SnGeSi2O8 in P3 was studied in HSE06@PBE, where its calculated smallest direct gap equals 5.411 eV.
Within GW (G₀W₀@PBE), hafnium titanate (HfTiO4) in I-4m2 (+2% biaxial strain in (001), no Poisson relaxation) is found to have a calculated smallest direct gap of 4.080 eV.
AgAlTe2 in I-42d (+0.75% biaxial strain in the (001) plane) was studied in HSE06@PBE, where its calculated smallest direct gap equals 1.829 eV. As measured, unstrained AgAlTe2 (chalcopyrite, I-42d) has a band gap of 2.27 eV (direct).
GaAlN2 in P3m1 was studied in PBE0, where its calculated smallest direct gap equals 4.920 eV.
Within LDA, MgZnSe2 in Cm is found to have a calculated smallest direct gap of 1.741 eV.
Within GLLB-SC, scandium fluoride (ScF3) in R-3c is found to have a calculated smallest direct gap of 11.08 eV.
Within PBEsol, a free-standing 2D crystal of In2PBr (under an in-plane biaxial strain of +1.2%) is found to have a calculated smallest direct gap of 0.859 eV.
lonsdaleite (carbon) was studied in HSE06, where its calculated smallest direct gap equals 6.397 eV. In the lab, C (diamond) shows a smallest direct gap of 7.3 eV (E0' transition).
Within PBEsol, Cd2Mg6S5Se3 in P3m1 (under biaxial strain of +3% in the (0001) plane) is found to have a calculated smallest direct gap of 1.389 eV.
MgZn3S4 in Pmm2 (under biaxial strain of +1% in the (001) plane) was studied in HSE06@PBE, where its calculated smallest direct gap equals 3.299 eV. When Zn0.75Mg0.25S (alloy, P63mc) is measured, the band gap is 3.95 eV (film, 300 K, optical transmission).
Within revPBE+D3(BJ), Mg3ZnO4 in R-3m is found to have a calculated smallest direct gap of 3.250 eV.
CdBeSSe in P3m1 was studied in GW (G₀W₀@PBE), where its calculated smallest direct gap equals 1.950 eV.
HgZn2S3 in P6_3mc was studied in PBE, where its calculated smallest direct gap equals 0.641 eV.
Within HSE06, SnGeS4 in P-3m1 is found to have a calculated smallest direct gap of 1.905 eV.
Within RPBE, Sn2ZrTiO6 in Amm2 is found to have a calculated smallest direct gap of 1.721 eV.
Within PBEsol, aluminum tantalate (AlTaO4) in P-42_1m (lattice parameters set to AlVO4 values) is found to have a calculated smallest direct gap of 3.619 eV.
RbCuTiN2 in P-4m2 (+1.5% [001] uniaxial strain) was studied in SCAN, where its calculated smallest direct gap equals 1.439 eV.
Within LDA (VWN), InCu7O4 in C2/m is found to have a calculated smallest direct gap of 0.680 eV.
Within PBE, Mg4ZnCdO6 in Pm (+1% biaxial strain in the (001) plane, other dimensions held) is found to have a calculated smallest direct gap of 2.428 eV.
NaLi7O4 in Cm was studied in HSEsol, where its calculated smallest direct gap equals 5.889 eV.
Within PBEsol0, CsPbClI2 in Pmmm is found to have a calculated smallest direct gap of 3.763 eV.
Within PBE+D3, tetragonal rutile tin dioxide (+1% [100] uniaxial strain) is found to have a calculated smallest direct gap of 0.902 eV. As measured, unstrained SnO2 (rutile, P42/mnm) has a band gap of 3.5 eV.
LaYAlGaO6 in R3 (under biaxial strain of -3% in the (0001) plane) was studied in PBE0@PBE, where its calculated smallest direct gap equals 7.692 eV.
Within LDA, Ga3AlN4 in P3m1 is found to have a calculated smallest direct gap of 2.147 eV. In experiments on Ga3AlN4 (alloy, P63mc), the band gap is 3.95 eV (film, 106 nm, 300 K, spectroscopic ellipsometry).